| Formula | Symmetry | experiment | Method | Result |
|---|---|---|---|---|
| LuMoO4 | C2/c | - | r²SCAN+U | hole effective mass at 16° from the c axis 3.2 mₑ; effective hole mass along a direction tilted 16° from the normal to the b–c plane 22 mₑ; hole mass along the b-axis 38 mₑ |
| KEuPS4 | P21/m | - | r²SCAN+rVV10 shifted to the HSE06 gap | refractive index at 589 nm at 32° to the c axis 2.15; refractive index at 589 nm in a direction 14° from the a axis 2.27; n_b(589 nm) 2.29 |
| CsTlSnS3 | P-1 | - | r²SCAN+rVV10 | CBM effective mass 1.30 mₑ |
| CuZn2Ga | P4/mmm | - | r2SCAN | average volume per atom 14.1 Å³ per atom |
| barium chromate | P2_1/c | BaCrO4 (Pnma): band gap 2.6 eV | HSE06 | calculated minimum direct band gap 4.41 eV; calculated band-gap energy (incl. SOC) 4.37 eV |
| SrLa2Ir | R-3m | - | r2SCAN | site-projected magnetic moment of Sr 0.07 Bohr magnetons |
| KNa3H4 | I4/mmm | - | r²SCAN shifted to the HSE06 gap | refractive index in the long-wavelength limit 1.64; high-frequency dielectric constant 2.69; real part of the complex refractive index at 589 nm 1.69; zero-frequency electronic birefringence Δn(0) 0.012; double refraction for 589 nm light 0.014; Abbe's number 18 |
| Tl3CuO2 | Pnnm | - | r²SCAN+rVV10 | D(E_F) with spin-orbit interaction 0.007 per eV per atom |
| Pd2IrSe2 | Ibam | - | r2SCAN | principal component of the electric field gradient at the selenium site -11.7 ×10²¹ V/m²; electric field gradient asymmetry η at the selenium nucleus 0.27 |
| Rb2NaUCl8 | P2/m | - | r²SCAN+U | n-type DOS effective mass 12 mₑ; 300 K effective density of conduction-band states N_C 1e+21 per cm³; ΔE to next CB (same spin) 0.00 eV; energy separation to the opposite-spin conduction band minimum 0.45 eV; m_h* 13 mₑ; hole density-of-states effective mass 14 mₑ |
| Ti2Ru | I4/mmm | - | r2SCAN | volume-normalised absorption cross-section of a small spherical particle in water over 400–700 nm 8.7 μm²/μm³; volume-normalised absorption cross-section of a small spherical particle in water over 700–1350 nm 4.8 μm²/μm³ |
| Ca2InSbO6 | C2/m | Ca2InSbO6 (P21/c): band gap 4.5 eV (powder, diffuse reflectance) | HSE06 | calculated minimum direct band gap 4.01 eV; calculated band-gap energy (incl. SOC) 3.86 eV; calculated E_g^dir (with SOC) 4.01 eV |
| RbK2AgO2 | Pnnm | - | r2SCAN | incompressibility 24 GPa |
| ZnPdF6 | R-3 | - | r²SCAN + spin-orbit coupling | magnitude of the valence-band spin splitting 0.00 meV; valence-band spin-splitting strength α_v 0.00 eV Å; conduction-electron spin splitting 0.00 meV; conduction-band spin-splitting constant α 0.00 eV Å |
| Hf4AlC2Sb | P-6m2 | - | r2SCAN | distance between the nearest hafnium and carbon atoms 2.27 Å; distance between the nearest hafnium and antimony atoms 2.99 Å; distance between the nearest hafnium and aluminum atoms 3.00 Å |
| TiCoPt2 | I4/mmm | - | r2SCAN | volume-normalised absorption cross-section of a small spherical particle in water over 400–700 nm 7.6 μm²/μm³; volume-normalised absorption cross-section of a small spherical particle in water over 700–1350 nm 3.0 μm²/μm³ |